First-principles data

Compound  Symmetry  Method  Volume [Å3/atom]  experiment
(H3O)PbI3  R3  GGA-PBE  32.0  -
Cs2PbCl6  P-3m1  r2SCAN+rVV10  30.7  Cs2PbCl6 (Fm-3m): volume = 31.38 Å³/atom (diffraction)
tin disulfide (SnS2)  Pnnm  r2SCAN+rVV10  22.4  -
NbMoSe  P4/nmm  r2SCAN+D4  18.6  -